LiCrF4 (space group P2/m); MACE-MPA-0+D3(BJ) (machine-learned potential); cell volume per atom 11 Å³ per atom
Ni3Fe (space group Pmmn); DFT (PBE); unit-cell parameter a 4.062 angstrom; b-axis length 5.022 angstrom; unit-cell edge length c 4.355 angstrom; crystal density 8.670 g/cm³; average nearest-neighbor distance ⟨dNN⟩ 2.489 angstrom; shortest interatomic distance d_min 2.486 angstrom
B1 tin carbide; DFT (PBEsol) (remark: doubtful); DOS within ~0.4 eV of EF 0.373 states/eV per atom
MoSiC2 (11-20) (space group R3m), film 4.7 angstroms in thickness; DFT (PBE); vacuum work function 4.7 eV
TeSe5 (space group P1), point defect Se_{Te}[0], 30-atom cell, Te-rich growth conditions; MACE-MPA-0 (machine-learned potential) (remark: doubtful: it relaxed to a cell whose proportions differ from the given one's by over 8%); E_form 0.0 eV
Al2SeS (space group R3m); PBE+D3(BJ); unit-cell parameter a 3.636 angstrom; unit-cell edge length c 23.98 angstrom; crystal density 2.994 g/cm³; average nearest-neighbor distance ⟨dNN⟩ 2.382 angstrom; mean interlayer spacing ⟨d⟩ 7.992 angstrom
orthorhombic platinum silicide (space group Pnma); WC; DOS within ~0.4 eV of EF 0.251 states/eV per atom
BaCdPF (space group P4/nmm), point defect V_{Cd}[0], 32-atom host supercell; DFT (PBEsol) (remark: doubtful); net spin magnetisation per cell 0.192 μ_B; largest on-site spin moment 0.018 μ_B
TiGe2O6 (space group C222); HSE03; computed VBM–CBM gap 5.7 eV
ordered Zr0.5Ti0.5Ge0.5Si1.5 (space group C2); DFT (PBE); cell volume per atom 16 Å³ per atom
ordered Hf0.5Zr0.5SeTe0.75S0.25, freestanding sheet; DFT (PBE) (remark: doubtful); CBM depth below vacuum 5.1 eV
TaNb2Cr3N6 (space group P31m); DFT (r2SCAN); net magnetic moment μ 0.4 μ_B/atom
MgO (magnesia), (001) surface plane, film 10.5 angstroms in thickness; vdW-DF-cx; specific surface energy 1.3 J/m2 [experiment: surface energy = 1.2 J/m² (rock-salt, (001) face)]
B2 YCu (110), film 7.3 angstroms in thickness; DFT (PBEsol); specific surface energy 1.2 J/m2
Co2Ni3Si10 (space group C2/m); DFT-LDA; DOS within ~0.4 eV of EF 0.202 states/eV per atom
diopside (calcium magnesium metasilicate) (space group C2/c), point defect Cu_{Mg}, 1/4 substitution; PBE+D3; computed energy separation between the highest filled and lowest empty states 2.024 eV
4H-silicon carbide; SCAN (remark: doubtful: it includes the strain energy of another functional's geometry); heat of formation -0.3 eV per atom [experiment: formation enthalpy = -66.6 kJ/mol, or -0.345 eV/atom (4H)]
MgSnGeSiN4 (space group P1); DFT (PBE); cell volume per atom 13 Å³ per atom
Ga6P2AsSb3 (space group P3m1), point defect Ga_{P}[0] (site 1 of 2), 36-atom host supercell; DFT (PBEsol); average outward movement of the atoms coordinating the defect site 0.024 angstrom; largest atomic shift in the host crystal 0.070 angstrom
ordered Cd0.5Hg0.5Se (110) (space group Pmn21), film 11.4 angstroms in thickness; DFT (r2SCAN); ionization potential 5.7 eV
ZrTiO4 (space group I-4m2); HSE03; computed VBM–CBM gap 3.5 eV [experiment: ZrTiO4 (alloy, Pbcn): band gap = 3.65 eV (diffuse reflectance at room temperature)]
YScN2, (110) film, about 10 Å thick ({100} on the underlying cubic axes), with Al for the outermost Y; revTPSS; CBM depth below vacuum 4.2 eV
HfMoP (space group P-62m), (10-10) surface, 17.8 Å film; DFT (PBEsol); vacuum work function 4.0 eV
ordered In0.5Ga0.25Al0.25Sb0.25As0.75 (space group Cm); DFT (PBE); Sb–neighbour distance averaged over the 4 closest atoms 2.727 angstrom; As–neighbour distance averaged over the 4 closest atoms 2.605 angstrom
NbSe2 (niobium diselenide) (space group P63/mmc), freestanding sheet, 3-layer-thick film; PBE+D3(BJ); cleavage energy Ecl 0.7 J/m2
InGaAl10As12 (space group Amm2); DFT (PBEsol); hole effective mass mh* harmonically averaged over directions 0.224 m₀; G_VRH 38.64 GPa; VRH Young's modulus 98.03 GPa; highest Gamma-point phonon wavenumber of the calculated cell 376.4 cm⁻¹; enthalpy of mixing ΔH_mix from the Pmm2 end members GaAl5As6 and InAl5As6 0.554 meV per atom; Voigt-Reuss-Hill Poisson ratio ν_VRH 0.269
W (space group Im-3m), Zn substituting for W, 1 in 32; DFT (PBEsol) (remark: doubtful); substitutional energy 1.1 eV
TaW3Si8 (space group Cmmm), point defect Sn_{Si} (next to 5 Si, 1 Ta and 4 W), 1/24 substitution; DFT-LDA (remark: doubtful: it includes the strain energy of another functional's geometry); substitutional energy 2.2 eV
Ge3H, freestanding sheet; revPBE; ionization potential 4.3 eV
MnFe2Co2 (space group C2/m); PET-OMat-S (machine-learned potential) (remark: without LO-TO splitting); top zone-centre optical mode 297 cm⁻¹
BiSbSe3 (space group R3m), freestanding sheet, 3-layer-thick film; hybrid DFT (HSE06) (remark: doubtful); CBM depth below vacuum 4.9 eV
Sc3In2N5 (space group I4/mmm); DFT (PBEsol); G_VRH 129.5 GPa; VRH Young's modulus 318.9 GPa; single-crystal elastic constant C11 388.9 GPa; single-crystal elastic constant C12 84.02 GPa; single-crystal elastic constant C13 126.3 GPa